DFT results

crystal	space group	case	method	calculated bandgap [eV]	measured
V2PtS2Se4	#156	-	HISS	0.0	-
LaSc3InN5	#44	-	MGGAC	0.7	-
MgCdSe2	#115	-	HSEsol	2.3	-
Hf4AlP	#97	-	PBEsol	0.0	-
Nb2C	P-3m1	-	BLYP	0.0	NbC0.5 (alloy, orthorhombic): band gap 0 eV (a metal, no gap)
K2FeGeTe4	I-42m	+1% uniaxial strain along [001]	HSE06	1.0	-
Cu3PSe4 (copper selenophosphate)	#121	-	HSE06	1.3	Cu3PSe4 (Pmn21): band gap 1.35 eV (optical band gap)
LiO (lithium peroxide)	#189	at 6 GPa	PBEsol	1.9	LiO (P63/mmc) at ambient pressure: optical gap 3.0 eV (powder, 295 K, UV/Vis diffuse reflectance)
BeAg2SnSe4	I-4	-	GW (G₀W₀@r²SCAN)	1.4	-
AlIn3P2Sb2	#8	-	evGW@r²SCAN	1.0	-
SrTiO3 (STO)	#11	-1.5% uniaxial strain along [001]	HSE06	5.8	unstrained SrTiO3 (cubic perovskite): band gap 3.3 eV (stated as direct at zone centre)
Mg4HgTe5	R3m	-	HSE06	1.5	-
Cd5Cu	#47	-	LDA	0.0	-
In5GaS8	I-4	at 2 GPa	HSE06	0.0	-
AlB2-type hafnium diboride	#191	+1.5% uniaxial strain along [11-20]	r2SCAN	0.0	unstrained HfB2 (P6/mmm): band gap 0 eV (a metal, no gap)
RbAuS	#63	-	TASK	3.3	-
Ti2RhZn	#225	on the lattice of Sc2RhZn	HSE06	0.0	-
Mg2CdSc6In3	#12	-	HSE06	0.0	-
MgCdZnS3	#1	on the lattice of MgCdZnSe3	DD-r²SCANH	3.4	-
AgAlSe2	P-4m2	-0.75% biaxial strain in the (001) plane	HSE06	1.9	unstrained AgAlSe2 (chalcopyrite, I-42d): band gap 2.55 eV
KAg2YCl6	#148	on the lattice of KAg2BiCl6	HSE06	4.7	-
LiYS2	#141	-	DSH	3.5	-
Tb2B	#166	-	HSE06	0.0	-
BS (boron monosulfide)	#160	-	HSE06	3.0	BS (rhombohedral (r-BS), R-3m): optical gap 3.1 eV (powder, absorption onset at 400 nm, p-type, UV-vis absorption)
Cs2RbAlF6	#225	-	DD-r²SCANH	12.4	-
Sc3Li2Zn	#123	-	HSE06	0.0	-
Pt3ZnGa2	#123	-	r²SCAN+SOC	0.0	-
Al4SnO8	#12	-	B3LYP	5.8	-
Ta2Nb3Mn	#166	-	HSEsol	0.0	-
BeZn4S4Te	#160	-	HSEsol	1.2	-
Cu2Au2Ag	#15	-0.75% biaxial strain in the (001) plane	HSE06	0.0	-
MgHg4Se2Te3	#160	-	LDA	0.0	-